First-principles data

PtSrS₃ (Pnma) / r2SCAN / calculated least direct gap: 1.26 eV
VCaC (P1) / r2SCAN (remark: the magnetic order is undecided) / largest atomic moment: 0.06 μB / magnetisation: 0.00 T / size of the spin polarisation at Fermi level: 1 %
beta-Cu₃Sb / r2SCAN+rVV10 / magnetic moment: 0.00 μB per atom
MnLaCaC₂ (Pnma) / r2SCAN / formation energy: -0.14 eV per atom
PdTe₆O₁₃ (112̄0) (R3̄) / r2SCAN+rVV10 / surface energy: 0.63 J/m²
Gd3O4 (P-31m) / r2SCAN / density: 8.17 g/cm³ / energy above competing phases: 54 meV/atom / cohesive energy: 6.84 eV/atom
Mg₃Ba₂O₅ (Cmcm) / r2SCAN / magnetic moment: 0.00 μB per atom
VBa₂O₄ (P2₁/c) / r2SCAN+U / calculated least direct gap: 1.17 eV
Cu3Co6Se8 (R-3m) / r2SCAN / formation energy: -0.21 eV per atom
Bi₂O₃ (R3m) / r2SCAN / volume: 27.3 Å³ per atom; vs expt.: Bi2O3 (P-421c): volume 16.88 Å³/atom (diffraction)
AuScSi (P6₃/mmc) / r2SCAN / magnetic moment: 0.00 μB per atom
InPdF₅ (P2₁) / r2SCAN / volume: 14.1 Å³ per atom